Formula	Symmetry	System	Theory	Remark	Result	lab value
Fe2CoAl	F-43m	-	PBEsol+SOC	-	average DOS within approximately ±0.2 eV of the Fermi level 0.776 states/eV per atom; maximum local spin moment 2.465 μB; highest atom-resolved orbital moment mL in absolute value 0.046 μB	-
beta-BeO	-	Pt incorporated on the Be sublattice (Pt_{Be}), 6.25% Pt	DFT-HSE06	doubtful	computed maximum bandgap in the neighbourhood of the Fermi energy 2.198 eV	undoped BeO (wurtzite, P63mc): band gap 10.6 eV
FeCoAl2	-	(110) film, about 8 Å thick	DFT-r2SCAN	doubtful	work function Φ 4.66 eV	-
SrLa5In4	P4/mmm	Ga incorporated on the In sublattice (Ga_{In}) (site 2 of 2), 1 in 16	r2SCAN+rVV10	-	average DOS within approximately ±0.4 eV of the Fermi level 0.922 states/eV per atom	-
ordered Hf0.5Zr0.5SnS4	P2/m	neutral interstitial Cu (Cu_{i}), 24-atom cell, from the pure elements	rVV10	-	E_form -0.49 eV	-
Fr2VOF5	I4mm	(100) surface, 12.7 Å film	DFT-r2SCAN	-	E_vac − E_VBM 7.77 eV	-
MgNi2Ga	-	(110) surface slab, about 8 Å thick, with Sn for the outermost Ga	DFT-r2SCAN	-	average DOS within approximately ±0.2 eV of the Fermi level 0.610 states/eV per atom	-
ordered Hf3In0.5Al0.5	P4/mmm	-	DFT-PBEsol	-	average DOS within approximately ±0.4 eV of the Fermi level 0.795 states/eV per atom	-
Co5Si(110) surface	P4/mmm	7.3 Å film	DFT-r2SCAN	-	work function Φ 4.58 eV	-
MnFePt4Ga2	P4/mmm	Os substituting for Fe, 1 in 4	N12	-	average DOS within approximately ±0.4 eV of the Fermi level 0.675 states/eV per atom; degree of spin polarisation around EF -38.28 %; total spin moment per cell 26.33 μB; maximum local spin moment 3.576 μB	-
LaIr2Zn2B	P4/mmm	neutral La vacancy (V_{La}), 24-atom cell	DFT-r2SCAN	-	average DOS within approximately ±0.4 eV of the Fermi level 0.341 states/eV per atom	-
Sc2IrRu3As4	C222	-	DFT-PBEsol	-	ΔEf -0.53 eV atom⁻¹	-